formula  space group  case  expt.  functional  remark  calculated E_g [eV]
K2HgF2Cl2  I4/mmm, tetragonal  -  -  PBEsol  -  1.70
PrB6  Pm-3m  -  -  r2SCAN  not the ground state  0.00
PbZrO2Se  P4/mmm, tetragonal  -  -  HSE06  -  1.52
W3MoO12  P4, tetragonal  (100) in-plane biaxial strain of -3%, no out-of-plane cell relaxation  -  PBE0@PBE  -  3.08
LuGaN2  P4/mmm, tetragonal  -  -  PBEsol  -  0.00
CsFeS2  Immm, orthorhombic  -  -  PBEsol  -  0.67
YNbO4  P-4m2  -  YNbO4 (C2/c): optical gap 4.1 eV (absorbance spectrum)  PBE  -  1.69
LiLa4AgO8  Cmmm, orthorhombic  -  -  r2SCAN0  -  3.58
Au2CoAl  P3m1  at 2.5 GPa  -  SCAN  -  0.00
MgZn3O4  Cm  -  Mg0.25Zn0.75O (alloy, wurtzite, P63mc): band gap 3.8 eV (film, 300 K, optical absorption)  rSCAN  -  1.92
Mg3MnTe4  P-4m2  -  -  revPBE  -  1.79
Ba3CdF8  Pm-3m, cubic  -  -  HSE06@PBE  -  6.59